Simulation summary

In the lab, C22H4F8O2 (P-1) shows a = 4.894, b = 5.627, c = 14.684 Å (single crystal, 296 K, single-crystal X-ray diffraction, on the paper's own axes). When C22H4F8O2 (P-1) (at 4 GPa) is calculated with r2SCAN+D3(BJ), the lattice constant a is 4.844 Å, the lattice constant b is 4.881 Å, the lattice constant c is 14.11 Å, the density is 2.309 g/cm³, the mean distance to the nearest neighbour is 1.274 Å and the shortest distance from H to its first shell of neighbours is 1.074 Å.
Measurements on unstrained NaLiZnS2 (P-3m1) find a density of 2.885 g/cm³ (calculated from X-ray cell). We ran HSE on NaLiZnS₂ (P3m1, #156) (+1.5% biaxial strain in the (0001) plane) and found that its lattice constant a is 4.017 Å, its lattice constant c is 6.740 Å, its density is 2.811 g/cm³, its mean distance to the nearest neighbour is 2.461 Å, its shortest distance from S to its first shell of neighbours is 2.314 Å and its longest distance from S to its first shell of neighbours is 2.555 Å.